Simulation summary

Calculations on Sn$_2$S$_2$SeTe in P3m1 (+1.12% shear deformation between [11-20] and [1-100]) with LDA yield a DOS within ~0.2 eV of E$_F$ of 0.242 states/eV per atom. Calculations on Sc2InAlO6 in R3 with GGA-PBEsol yield a calculated E$_g$ of 3.70 eV. Calculations on W3MoGeSi7 in Cm (+1.2% biaxial strain in the (001) plane) with r²SCAN yield a maximum first-shell bond length around germanium of 2.698 Å and a (001) out-of-plane strain of -0.517 %. With MACE-MPA-0 (machine-learned potential), we obtain for HfTiNb$_2$Si$_8$ in Imm2 a bulk modulus of 167 GPa. Calculations on WN in P63mc with GGA-PBEsol (remark: doubtful) yield a Fermi velocity averaged over the Fermi surface of 4.010 10⁵ m/s. With rVV10, we obtain for rhombohedral CrCl3 in R-3 an atomic volume of 22.3 Å³/atom. In the lab, CrCl3 (P3212) shows a volume of 22.60 Å³/atom (diffraction). With PET-OMat-S (machine-learned potential), we obtain for Cd2STe in P-4m2 (+1.5% biaxial strain in the (110) plane) a strain energy of 1.721 meV atom⁻¹ and a mean in-plane normal stress in the tension-positive convention of 0.595 GPa. With PW91, we obtain for Rb$_2$PdAgF$_6$ in I4/mmm a DOS within ~0.2 eV of E$_F$ of 0.367 states/eV per atom. Calculations on Mn2Pt2GaBi in R3m (spins ferromagnetic) with GGA-PBEsol yield a DOS within ~0.4 eV of E$_F$ of 0.601 states/eV per atom, a spin polarization near the Fermi level of -12.10 % and a largest on-site spin moment of 3.851 Bohr magnetons. With GGA-PBEsol, we obtain for famatinite Cu$_3$SbS$_4$ in I-42m (+1.5% (100) biaxial strain) an atomic volume of 19.3 Å³/atom. When unstrained Cu3SbS4 (I-42m) is measured, the volume is 19.55 Å³/atom (diffraction). Calculations on Ca$_3$SiSe in P3m1 with GGA-PBEsol yield an atomic volume of 27.6 Å³/atom. Calculations on CoCuTe$_4$ in P2$_1$/c with PW91 yield a DOS within ~0.4 eV of E$_F$ of 0.451 states/eV per atom. With GGA-PBE, we obtain for LaTaN$_2$O in Fmmm (uniaxial strain ∥ [010]: +1%) (remark: doubtful) a direction-averaged hole mass m$_h$ (harmonic mean) of 2.409 m0. Calculations on Mn$_2$HfSnO$_6$ in R3 with r²SCAN yield a largest on-site spin moment of 4.497 Bohr magnetons. With GGA-PBEsol, we obtain for LiAsSe$_2$ in Cc an atomic volume of 20.7 Å³/atom. When it is measured, the volume is 21.74 Å³/atom (100 K, diffraction). With PET-OMAD-S (machine-learned potential), we obtain for Mg$_5$S$_3$Se$_2$ in I-4m2 a single-crystal elastic constant C44 of 21.38 GPa, a Hill-averaged Poisson ratio of 0.368, a polycrystalline longitudinal sound velocity of 5.239 km/s, a shear sound speed (polycrystalline) of 2.395 km/s and a Debye temperature (elastic) of 278.9 K. With WC, we obtain for CsAlO2 in Fd-3m an atomic volume of 16.9 Å³/atom. In experiments on CsAlO2 (Fd-3m), the volume is 16.60 Å³/atom (diffraction). With HSEsol, we obtain for VWS₃Te in P3m1, #156 a largest on-site spin moment of 1.119 Bohr magnetons. Calculations on VSe in Cmcm with GGA-PBEsol yield a lattice parameter along the a axis of 3.778 Å, a b-axis length of 5.952 Å, a cell length c of 5.937 Å, a calculated density of 6.462 g/cm3, a mean NN distance of 2.550 Å and a distance from selenium to the closest atom in its first coordination shell of 2.550 Å. With r²SCAN, we obtain for a two-dimensional (2D) nanosheet of GaSe (in-plane ε$_{xx}$ = ε$_{yy}$ = -1.2%) a calculated E$_g$ of 2.75 eV. Calculations on Hf$_2$ZrTiS$_8$ in P-42m with GGA-PBE yield an atomic volume of 20.1 Å³/atom. With revTPSS, we obtain for CoIrNiSi6 in P3m1 a DOS within ~0.2 eV of E$_F$ of 0.240 states/eV per atom. Calculations on FeCo2Ni in P4/mmm (+2.4% biaxial strain in the (001) plane) with GGA-PBEsol yield an atomic volume of 10.8 Å³/atom. With rev-vdW-DF2, we obtain for HfSi$_4$C$_4$Sn in R3m a DOS within ~0.2 eV of E$_F$ of 0.277 states/eV per atom. Calculations on InGa$_7$Se$_8$ in P3m1 with r2SCAN+rVV10 (remark: doubtful: it includes the strain energy of another functional's geometry) yield a formation energy of -0.66 eV/atom. Calculations on a two-dimensional (2D) nanosheet of BaIn$_2$Te$_4$ (in the BaBi$_2$Te$_4$ lattice) with r²SCAN yield an E$_{vac}$ − E$_{CBM}$ of 5.09 eV. Calculations on NiAgCu$_2$ in P-3m1 with EAM (force field) yield an atomic volume of 13.4 Å³/atom. Calculations on GeSiO$_4$ in P2 (uniaxial strain ∥ [001]: -0.5%) with PET-OMAD-S (machine-learned potential) yield a strain energy of 0.048 meV atom⁻¹ and a σ$_{uniaxial}$ (tensile > 0) of -0.253 GPa. With r²SCAN, we obtain for ZnAl in Pm-3m (remark: doubtful: it includes the strain energy of another functional's geometry) a ΔE (vs. Cm phase) of 116.9 meV atom⁻¹. Calculations on NbW$_2$Si$_6$ in C222 (uniaxial strain ∥ [100]: +2%) with GGA-PBEsol yield a lattice parameter along the a axis of 4.764 Å, a b-axis length of 8.016 Å, a cell length c of 6.507 Å, a calculated density of 8.409 g/cm3, a mean NN distance of 2.538 Å and a distance from silicon to the closest atom in its first coordination shell of 2.522 Å. With r2SCAN+D3(BJ), we obtain for WMoS$_4$ in P-6m2 a lowest zone-centre optic mode frequency (negative when imaginary) of 29.27 cm⁻¹. Calculations on simple cubic Bi in Pm-3m with r²SCAN yield a Hill-averaged Poisson ratio of 0.330. As measured, Bi (R-3m) has a Poisson's ratio of 0.33 (polycrystal, 295 K).